Simulation summary

SrCaPd2Ga4Si2 (C2); r²SCAN; K_0: 85 GPa
Ni2Gd2Mg3 (Cmmm); PET-OMat-S (machine-learned potential); K_0: 50 GPa
Fe2CoNi2 (R-3m); GGA-PBEsol; K_0: 175 GPa
Mo3GeSi5 (Imm2); PET-OMAD-S (machine-learned potential); K_0: 196 GPa
LuPO4 (P4/nbm); GGA-PBEsol; K_0: 174 GPa; vs measured: LuPO4 (I41/amd): bulk modulus = 169.3 GPa (Hill average of elastic constants measured by Brillouin scattering)
ordered Cd0.25Hg0.25Zn0.5Te (Pm); PET-MAD-S 1.6 (machine-learned potential); K_0: 42 GPa
SnPtPd7 (Fmm2); SevenNet-l3i5 (machine-learned potential); K_0: 165 GPa
CuMgNaF6 (P312); GGA-PBEsol; K_0: 42 GPa
TiNb5 (Cmmm); PET-MAD-S 1.6 (machine-learned potential); K_0: 117 GPa
CrNbTe5 (P21/m); GGA-PBEsol; K_0: 36 GPa
Ge2BiGaTe5 (R3m); LDA; K_0: 40 GPa
Cu6LuO8 (Fm-3m); SevenNet-0 (machine-learned potential); K_0: 130 GPa
In6Ni4La (I-42m); PET-OMat-S (machine-learned potential); K_0: 86 GPa
Pd6ScY3Mg2 (I4mm); GGA-PBEsol; K_0: 103 GPa
Ni3CoPt2 (Pm); PET-OMat-S (machine-learned potential); K_0: 199 GPa
Zn7S3Te3Se (Cm); Stillinger-Weber (force field); K_0: 87 GPa
Rh5AgIn4 (P4/mmm); PET-MAD-S 1.6 (machine-learned potential); K_0: 147 GPa
ordered Mg0.5Hg0.25Zn0.25Se0.5S0.5 (C2); PET-OMat-S (machine-learned potential); K_0: 51 GPa
ordered Zn0.5Hg1.5GeTe4 (C2); PET-OMAD-S (machine-learned potential); K_0: 32 GPa
AlHg2AgTe4 (I-42m); PET-MAD-S 1.6+D3(BJ) (machine-learned potential); K_0: 45 GPa
PdRu5Zr6 (Immm); PET-MAD-S 1.6 (machine-learned potential); K_0: 135 GPa
Cu5Co2 (Immm); GGA-PBEsol; K_0: 183 GPa
Ag3NiCo4 (Cmmm); PET-OMat-S (machine-learned potential); K_0: 139 GPa
NiIr (I41/amd); SevenNet-0 (machine-learned potential); K_0: 280 GPa